AsAuSr2 (space group Fm-3m) by MS0 → average volume per atom 27.8 Å³/atom
AlFe2Ni2 (space group R-3m) by r²SCAN → average volume per atom 11.6 Å³/atom
BeHgS2 (space group R3m) by GGA-PBEsol → average volume per atom 19.3 Å³/atom
AlHfZn4 (space group P6/mmm) by r²SCAN+D3(BJ)-ATM → average volume per atom 15.4 Å³/atom
Cu2MgS4Si (space group I-42m) by GGA-PBEsol → average volume per atom 18.3 Å³/atom [experimental value: Cu2MgS4Si (Pmn21): volume 18.83 Å³/atom (293 K, diffraction)]
Hf6MoSi4V (space group C2/m) by MS0 → average volume per atom 17.1 Å³/atom
Be3HgTe6Zn2 (space group P3m1) by HSE → average volume per atom 26.6 Å³/atom
potassium fluoride (space group Fm-3m), +1.6% biaxial strain in the (111) plane by PET-OMAD-S (machine-learned potential) → average volume per atom 19.0 Å³/atom [experimental value: unstrained KF (Fm-3m): volume 19.11 Å³/atom (diffraction)]
ordered MgSn0.5Si0.5As2 (space group I-4) by GGA-PBEsol → average volume per atom 25.4 Å³/atom
O6Si2Ti (space group P-31m) by MS1 → average volume per atom 8.7 Å³/atom
PoGa2S4 (space group I4/m) by rVV10+SOC → average volume per atom 25.0 Å³/atom
GaLa3O (space group Pm-3m) by r²SCAN+SOC → average volume per atom 25.1 Å³/atom
AlCu (space group P6/mmm), -1.2% uniaxial strain along [1-100] by SevenNet-0 (machine-learned potential) → average volume per atom 15.4 Å³/atom [experimental value: unstrained AlCu (C2/m): volume 14.03 Å³/atom (diffraction)]
Ti2NbZn3 (space group P4/mmm) by r²SCAN+SOC → average volume per atom 15.4 Å³/atom
AuV (space group P4/nmm), at 16 GPa by BEEF-vdW → average volume per atom 14.7 Å³/atom
Nb4W (space group R-3m) by LDA → average volume per atom 16.8 Å³/atom
AsCuGa2S2 (space group I-4m2), +1% uniaxial strain along [100] by r²SCAN → average volume per atom 20.1 Å³/atom
GaScIn2N4 (space group Cmmm) by revPBE0 → average volume per atom 11.6 Å³/atom
C2GeInTi4 (space group P-6m2) by r²SCAN → average volume per atom 14.2 Å³/atom
AlBaPdSi2 (space group I-4m2) by r²SCAN → average volume per atom 20.1 Å³/atom
Zr2InN (space group R-3m) by OFR2 → average volume per atom 17.2 Å³/atom
Al2InN6Sc3 (space group Pmmm) by GGA-PBEsol → average volume per atom 10.6 Å³/atom
Al3AsInN3 (space group Pm) by rMS-RPBEl → average volume per atom 14.4 Å³/atom
zinc-blende cadmium selenide, -2.4% uniaxial strain along [111] by WC → average volume per atom 27.9 Å³/atom [experimental value: unstrained CdSe (P63mc): volume 28.05 Å³/atom (diffraction)]
Se2Ti3 (space group I4/mmm) by r²SCAN+D3(BJ) → average volume per atom 18.3 Å³/atom
Rh5Sb3 (space group Cmmm) by N12 → average volume per atom 16.0 Å³/atom
BeMg3OP2 (space group P4/mmm) by r²SCAN → average volume per atom 17.1 Å³/atom
Au3P2 (space group P-4m2) by HSE → average volume per atom 18.1 Å³/atom
pyrochlore lutetium stannate by PET-MAD-S 1.6 (machine-learned potential) → average volume per atom 12.4 Å³/atom
ordered In0.8Ga0.2Sb (space group Imm2), -2.4% biaxial strain in the (001) plane by PET-OMAD-S (machine-learned potential) → average volume per atom 32.6 Å³/atom
chalcopyrite magnesium silicon arsenide (space group I-42d), +3% biaxial strain in the (001) plane by GGA-PBEsol → average volume per atom 23.5 Å³/atom
Mo3S5Te (space group Cm) by BEEF-vdW → average volume per atom 20.7 Å³/atom